Calculated properties

Task: estimate the LDA result for an ordered ZnS0.8Te0.2(100) slab (I-4m2, tetragonal) (slab thickness = 7.7 Å).
Answer: mean distance to the nearest neighbour 2.286 Å, distance between the film's outermost nuclei 6.947 Å and shortest distance between two atoms 2.236 Å

Task: estimate the revPBE result for the platinum palladium silicide PtPdSi2 (Pmc21, orthorhombic).
Answer: density of states within about 0.2 eV of the Fermi level 0.246 states/eV per atom

Task: estimate the SevenNet-l3i5 (machine-learned potential) result for the point defect Mg_{i}^{0} in Mg2Zn4Se3Te3 (P3m1, trigonal) (relative to the pure elements, supercell of 36 atoms).
Answer: formation energy 0.71 eV

Task: estimate the r²SCAN result for RbSbO3 (Pm-3m) (remark: doubtful).
Answer: density of states within about 0.4 eV of the Fermi level 0.070 states/eV per atom

Task: estimate the MACE-MPA-0 (machine-learned potential) result for ordered Cd0.25Hg0.75Se0.5Te0.5 (Cmm2, orthorhombic).
Answer: formation energy -0.28 eV per atom

Task: estimate the PBE result for the point defect V_{Li}^{0} in lithium carbide LiC (Immm, orthorhombic) (biaxially strained by -1% in the (001) plane, cell of 64 atoms).
Answer: mean outward shift of the defect site's first shell of neighbours 0.104 Å and largest shift of a host atom 0.260 Å

Q: What does PBE give for the (100) surface of Al4N3F3 (C2) (16.4 Å film)?
A: The mean distance to the nearest neighbour is 1.870 Å, the distance between the film's outermost nuclei is 15.70 Å and the shortest distance between two atoms is 1.800 Å.

Task: estimate the PBEsol result for a Ti3MoSi2C6(100) slab (C2, monoclinic) (slab thickness = 9.7 Å).
Answer: density of states within about 0.2 eV of the Fermi level 0.278 states/eV per atom

Q: What does PBE give for a B31 manganese phosphide(001) slab (slab thickness = 8.8 Å)?
A: The calculated band gap is 0.00 eV.
Experiment gives bulk MnP (Pnma) a band gap of 0 eV (a metal, no gap).

Task: estimate the PET-OMAD-S (machine-learned potential) result for Cd2HgSSe2 (Imm2, orthorhombic).
Answer: bulk modulus 54 GPa

Task: estimate the PBEsol result for the (10-10) surface of CoNiAs2 (P-3m1) (9.4 Å film).
Answer: work function 4.93 eV

Q: What does PBE+D3(BJ) give for tetradymite-type Sb2SeTe2 (R-3m, rhombohedral)?
A: The lattice constant a is 4.192 Å, the lattice constant c is 29.23 Å, the density is 6.472 g/cm³, the mean distance to the nearest neighbour is 2.988 Å and the mean spacing of the layers is 9.742 Å.
Experiment gives it a = 4.178, c = 29.896 Å (rhombohedral tetradymite, 300 K, hexagonal setting, powder XRD).

Q: What does PBEsol give for Mg3CuO4 (Pm-3m)?
A: The density of states within about 0.4 eV of the Fermi level is 0.167 states/eV per atom.

Task: estimate the LAK result for a nanosheet of aluminum gallium selenide AlGa5Se6 (remark: doubtful).
Answer: electron affinity 3.35 eV

Q: What does PBEsol+D3(BJ) give for a nanosheet of InS (indium monosulfide) (P63/mmc, hexagonal) (N = 4 layers)?
A: The electron affinity is 4.83 eV.

Q: What does PET-OMat-S (machine-learned potential) give for the point defect Si_{Al} (5-fold site) in intermetallic BaAl4 (I4/mmm, tetragonal) (+1.5% biaxial strain in the (001) plane, 1/20 doping)?
A: The substitution energy is -0.01 eV.